| formula | space group | system | experimental value | theory | remark | result |
|---|---|---|---|---|---|---|
| BaTiO3 | Amm2 | +2% biaxial strain in the (010) plane, other dimensions held | unstrained BaTiO3 (tetragonal, P4mm): smallest direct gap = 3.05 eV (single crystal, 298 K, from k^2 extrapolation, optical absorption edge) | GW (G₀W₀@PBE) | - | computed min. direct gap 4.219 eV |
| rhombohedral Co2 O1 S1 | #160 | - | - | PET-OMat-S (machine-learned potential) | doubtful: it relaxed to a cell whose proportions differ from the given one's by over 8% | GH 45.12 GPa; VRH Young's modulus 119.8 GPa; elastic stiffness c11 161.7 GPa; elastic stiffness c12 97.18 GPa; elastic stiffness c13 78.68 GPa; elastic stiffness c33 208.6 GPa |
| hexagonal Hf1 N2 Zr1 | #187 | ε = +1.6% along [1-100], all other strain components zero | - | PBEsol | - | DOS near EF (about ±0.2 eV) 0.256 states/eV per atom; E_strain 4.611 meV atom⁻¹; uniaxial stress (tension positive) 8.110 GPa |
| CsI | Fm-3m | - | CsI (CsCl type, Pm-3m): band gap = 6.1 eV (mostly low-temperature values) | rSCAN | - | computed bandgap 4.5 eV |
| orthorhombic As1 P1 Sn1 Zn1 | #25 | - | - | PET-OMat-S (machine-learned potential) | - | volume per atom 25 Å^3/atom |
| tetragonal Ge1 O8 Zr3 | #121 | - | - | PBE | - | E_f -3.0 eV atom⁻¹ |
| orthorhombic Ag1 O3 Te1 Tl1 | #45 | +1.12% [100]/[010] shear strain | - | r²SCAN | - | computed bandgap 2.4 eV |
| monoclinic Al8 As5 P3 | #3 | - | - | HSE06 | - | computed min. direct gap 2.140 eV |
| orthorhombic Al1 H3 Se3 | #19 | - | - | PBE | - | E_f -0.2 eV atom⁻¹ |
| zinc-blende AlP | F-43m | on the lattice of GaP | unstrained AlP (F-43m): smallest direct gap = 3.62 eV (experimental value from Madelung's handbook) | HSE06@PBE | - | computed min. direct gap 4.321 eV |
| rhombohedral N3 Nb2 Ta1 | #155 | -1% biaxial strain parallel to (0001) | - | PET-MAD-S 1.6 (machine-learned potential) | - | frequency of the lowest Γ-point optical mode (negative values denote imaginary frequencies) 227.7 cm^-1 |
| tetragonal Hf1 O4 Ti1 | #115 | under 9 GPa pressure | - | PBEsol | - | volume per atom 10 Å^3/atom |
| orthorhombic P2 S6 Zr1 | #43 | +1.2% biaxial strain parallel to (100) | - | PBEsol | - | first-shell Zr bond distance (max.) 2.569 Å; ε⊥ (normal to the (100) plane) -1.234 % |
| ThO2 | Fm-3m | +1% biaxial strain in the (001) plane | unstrained ThO2 (Fm-3m): band gap = 5.75 eV | r²SCANh+SOC | - | computed bandgap 5.7 eV |
| tetragonal I1 Nb2 Se8 | #97 | - | a = 9.515, c = 12.8 Å ((TaSe4)2I type, single crystal, X-ray diffraction) | PBE | - | crystallographic density Dx 5.033 g cm⁻³; mean nearest-neighbour distance 2.537 Å; lattice parameter a 9.796 Å; c-axis lattice parameter 12.99 Å; average of the 8 shortest interatomic distances from the Nb site 2.676 Å |
| clinoenstatite (MgSiO3) | #14 | +1.12% [010]/[001] shear strain | - | PBE | - | electron effective mass m* 0.42 m0 |
| orthorhombic ZnSiN2 | Pna21 | +1% biaxial strain in the (001) plane, other dimensions held | - | PBE+D3(BJ)+U | - | hole effective mass (harmonic mean over directions) 1.192 m0; E_strain 2.944 meV atom⁻¹; mean in-plane stress σ∥ (positive = tensile) 4.896 GPa |
| trigonal Mg1 S3 Te1 Zn3 | #156 | +1.5% uniaxial strain parallel to [11-20] | - | PBEsol | - | mean strain normal to the load axis -0.459 % |
| cubic C1 V1 | #225 | same cell size and shape as NbC | - | PBEsol | - | net spin moment 0.0 μB/atom |
| NaCu2 | P6/mmm | - | - | PBE+D3(BJ) | - | volume per atom 15 Å^3/atom |
| rhombohedral F1 Hg2 P1 | #160 | under 4.5 GPa pressure | - | PBEsol | - | volume per atom 18 Å^3/atom |
| monoclinic Hf1 N8 Ti7 | #10 | - | - | GFN1-xTB (tight binding) | - | compression modulus 226 GPa |
| In3AlSb4 | Cm | +3% biaxial strain in the (010) plane | - | r²SCAN | - | lattice parameter a 30.82 Å; b lattice parameter 4.498 Å; c-axis lattice parameter 8.139 Å; crystallographic density Dx 5.073 g cm⁻³; mean nearest-neighbour distance 2.797 Å; minimum first-shell coordination distance d_min of Sb 2.741 Å |
| orthorhombic Hf1 O6 Sn2 Zr1 | #25 | - | - | r²SCAN | - | electron effective mass m* 0.33 m0 |
| orthorhombic As2 Nb3 P2 Ta1 | #25 | +1.2% uniaxial strain parallel to [001] | - | AM05 | - | volume per atom 16 Å^3/atom |
| monoclinic Ge1 Si1 | #8 | +1.2% biaxial strain parallel to (001) | - | Tersoff (force field) | - | E_strain 3.211 meV atom⁻¹; mean in-plane stress σ∥ (positive = tensile) 1.983 GPa |
| NiHfF6 | Fm-3m | - | - | SevenNet-l3i5 (machine-learned potential) | - | volume per atom 16 Å^3/atom |
| tetragonal Ba1 F4 Sr1 | #123 | - | - | PBE | - | electron effective mass m* 0.56 m0 |
| rock-salt ZnO | #225 | +0.8% biaxial strain parallel to (001) | unstrained ZnO (rock salt, Fm-3m): density = 6.91 g/cm³ | PBEsol | - | crystallographic density Dx 6.877 g cm⁻³; mean nearest-neighbour distance 2.117 Å; minimum first-shell coordination distance d_min of O 2.117 Å; first-shell O bond distance (max.) 2.154 Å; ε⊥ (normal to the (001) plane) -0.925 % |
| hcp Pt | - | - | Pt (Fm-3m): volume = 15.09 Å³/atom (diffraction) | MEAM (force field) | - | volume per atom 15 Å^3/atom |
| Heusler ScCu2In | - | - | - | PBEsol | - | E_f -0.4 eV atom⁻¹ |
| monoclinic Te | #12 | under 0.5 GPa pressure | - | rev-vdW-DF2 | doubtful: it relaxed to a cell whose proportions differ from the given one's by over 8% | DOS near EF (about ±0.4 eV) 0.573 states/eV per atom |